Na2ZnSi2O6 (Fdd2): theory against experiment

### Density
| source | value | notes |
|---|---|---|
| lab | 3.1 g/cm³ | zinc chkalovite |
| DFT (PBE) | 2.968 g/cm³ | calculated |
| HSE06 hybrid DFT | 3.06 g/cm³ | calculated |
| r2SCAN meta-GGA | 3.11 g/cm³ | calculated |

### Volume
| source | value | notes |
|---|---|---|
| lab | 12.87 Å³/atom | diffraction |
| DFT (PBE) | 13.4 Å³/atom | calculated |
| HSE06 hybrid DFT | 13.01 Å³/atom | calculated |
| PET-OMat-S+D3(BJ) (machine-learned potential) | 12.87 Å³/atom | calculated |
| the RPA on the volume (on PBEsol's orbitals) | 12.89 Å³/atom | calculated |
| r2SCAN meta-GGA | 12.78 Å³/atom | calculated |